First-principles data

Compound; Symmetry; Case; expt.; Functional; Computed bandgap energy [eV]
Al2BP3; P3m1; -2.4% biaxial strain in the (0001) plane, other dimensions held; -; MS2; 1.01
RuWN; P4/nmm; on the lattice of ZrWN; -; DFT (LDA); 0.00
MgCNi₃; Pm3̄m, #221; -; band gap = 0 eV (perovskite, a metal, no gap); PW91; 0.00
Ba; Im3̄m, #229; -; band gap = 0 eV (a metal, no gap); rSCAN; 0.00
PbFCl-type LaSF; -; -; band gap = 2.71 eV (powder, diffuse reflectance); DFT (LDA); 1.25
Pt₂AgTi; P6̄m2, #187; using the TiAgAl₂ cell parameters; -; DFT-PBEsol; 0.00
AlGa₂ScN₄; P4̄m2, #115; -; -; GW (G0W0@PBEsol); 3.44
galena (PbS); Fm3̄m, #225; biaxially strained by +1% in the (001) plane; unstrained PbS (NaCl type, Fm-3m): band gap = 0.42 eV; DFT (r2SCAN); 0.76
BaCO₃; R3m, #160; -; -; GW (G0W0@PBE); 7.12
WN; P6₃/mmc, #194; -; -; DFT-PBE; 0.00
kotulskite (PdTe); P63/mmc; -1.2% uniaxial strain along [0001]; unstrained PdTe (NiAs type, P63/mmc): band gap = 0 eV (a metal, no gap); optB88-vdW; 0.00
zinc-blende AlP; F-43m; +1% biaxial strain in the (001) plane; unstrained AlP (F-43m): band gap = 2.45 eV (300 K); DFT (r2SCAN); 1.81
AlGaN₂; P3m1, #156; biaxially strained by +2.4% in the (0001) plane; -; GW (G0W0@PBE); 3.92
InScN₂; R3m, #160; uniaxial ε_[112̄0] = +2.25%, ε⊥ = 0; -; vdW-DF-C09; 1.25
CsCl-type AlRu; -; -0.8% [110] uniaxial strain; unstrained AlRu (Pm-3m): band gap = 0 eV (metallic, no gap); PW91; 0.00
Pd; -; pressure: 2 GPa; Pd (Fm-3m) at ambient pressure: band gap = 0 eV (a metal, no gap); WC; 0.00